Computed values

Task: estimate the r2SCAN result for P4SiSe8 (F-43m).
Answer: hole effective mass (harmonic mean over directions) 0.451 mₑ

Task: estimate the mBEEF result for Mn2RuAuSb2 (P-4m2).
Answer: density of electronic states g(E) within roughly 0.2 eV on either side of the Fermi level 0.563 states/eV per atom, spin polarisation in the vicinity of the Fermi level 10.21 % and maximum local spin moment 4.063 μ_B

Task: estimate the rev-vdW-DF2 result for InAg2Sn4 (C2/m).
Answer: mean atomic volume 26.6 Å³ per atom

Q: What does HSEsol give for Ir5Ni3 (I-4m2)?
A: The calculated bandgap energy is 0.00 eV.

Q: What does PBEsol give for InPbI3 (Cmcm)?
A: The K0 is 21 GPa.

Task: estimate the PBEsol result for Zr2MnIn (P4/mmm).
Answer: K0 120 GPa

Q: What does PET-OMat-S (machine-learned potential) give for Sc6Ru3Rh2 (Immm)?
A: The E_f is -0.63 eV per atom.

Q: What does r2SCAN give for CoSn2 (I4/mcm)?
A: The unit cell dimension a is 6.314 Å, the unit-cell edge length c is 5.432 Å, the density ρ is 9.089 g/cm^3, the mean NN distance is 2.716 Å, the minimum first-shell distance around Sn is 2.716 Å and the longest center-to-vertex distance in the Sn coordination polyhedron is 3.439 Å.
As measured, it has a = 6.361, c = 5.452 Å (C16 (CuAl2 type), X-ray diffraction).

Task: estimate the HSE06+D3 result for Ca2PbCl6 (P-31m).
Answer: mean atomic volume 29.9 Å³ per atom

Q: What does MACE-MPA-0 (machine-learned potential) give for Ta8Ru3Cu (P4/mmm)?
A: The polycrystalline shear modulus in the Voigt-Reuss-Hill approximation is 65.23 GPa, the modulus of elasticity (Hill average) is 179.4 GPa, the C11 is 311.7 GPa, the C12 is 215.8 GPa, the C13 is 204.4 GPa and the C33 is 291.4 GPa.

Task: estimate the SCAN result for In3AlN2Sb2 (Pmm2) (remark: doubtful: it includes the strain energy of another functional's geometry).
Answer: E_f 0.00 eV per atom

Task: estimate the HSE06 result for LiCuGa2Se2S2 (C2) (remark: doubtful: two programs disagree under PBEsol).
Answer: lattice parameter b 10.74 Å and mean Ga-site bond distance (CN = 4) 2.355 Å

Q: What does HISS give for C22H14 (P-1)?
A: The calculated bandgap energy is 1.33 eV.
Experiment gives it an optical gap of 1.78 eV (10 K, reflectance and transmission).

Task: estimate the r2SCAN result for MnFeCo3Ni3 (Cccm) (-2% (001) biaxial strain).
Answer: magnetization M 1.74 μ_B/atom

Task: estimate the PBEsol result for Cu2ZnGaTe4 (I-4) (-0.5% strain applied along the [100] axis).
Answer: density of electronic states g(E) within roughly 0.2 eV on either side of the Fermi level 0.411 states/eV per atom, total energy per atom referenced to zero strain 0.123 meV atom⁻¹ and uniaxial stress σ (positive in tension) -0.297 GPa

Task: estimate the HSE06 result for Mg2InN (R-3m).
Answer: lowest zone-centre optic mode frequency (negative when imaginary) 41.73 cm-1